First-principles data

Formula  Symmetry  expt.  Theory  Remark  Highest phonon wavenumber at q = 0 (without LO–TO splitting) [cm⁻¹]
CaGeSeO6  P312, no. 149  -  SevenNet-l3i5 (machine-learned potential)  without LO-TO splitting  672
InAu4Mn3  I4/mmm, no. 139  -  MACE-MPA-0 (machine-learned potential)  not the ground state; without LO-TO splitting  188
AgMg3Nb6  Amm2, no. 38  -  DFT-PBEsol  without LO-TO splitting  279
Ge2CdO2I2  C2/m, no. 12  -  rVV10  without LO-TO splitting  491
Al8Cu  I4/mmm, no. 139  -  DFT-PBEsol  without LO-TO splitting  318
NbZrBa2O6  P4/mmm, no. 123  -  SevenNet-l3i5 (machine-learned potential)  without LO-TO splitting  653
PdRbCsSi2  P3m1, no. 156  -  DFT (LDA)  without LO-TO splitting  649
rock-salt InP  -  InP (zinc blende, F-43m): highest zone-centre phonon 305 cm⁻¹ (single crystal, 300 K, Raman scattering)  DFT (LDA)  without LO-TO splitting  176
Ni2Pd5Fe2Si  P4/mmm, no. 123  -  PET-OMat-S (machine-learned potential)  without LO-TO splitting  317
MgLiAsO4  I-4, no. 82  -  SevenNet-0 (machine-learned potential)  without LO-TO splitting  782
Mg4Hg2S2Te3Se  Cm, no. 8  -  PET-OMat-S+D3(BJ) (machine-learned potential)  without LO-TO splitting  357
TaLiF6  P42/mcm, no. 132  -  PET-MAD-S 1.6 (machine-learned potential)  without LO-TO splitting  688
Al2AgCo  Fm-3m, no. 225  -  DFT-PBEsol  without LO-TO splitting  292
Hg3ZnSTe3  R3m, no. 160  -  SevenNet-0 (machine-learned potential)  without LO-TO splitting  225
GeO2  P21/c, no. 14  GeO2 (rutile, P42/mnm): highest zone-centre phonon 870 cm⁻¹ (single crystal, nonpolarized backscattering Raman)  DFT-PBEsol  without LO-TO splitting  1015
IrW4Ti5  P4/mmm, no. 123  -  PET-OMAD-S (machine-learned potential)  without LO-TO splitting  303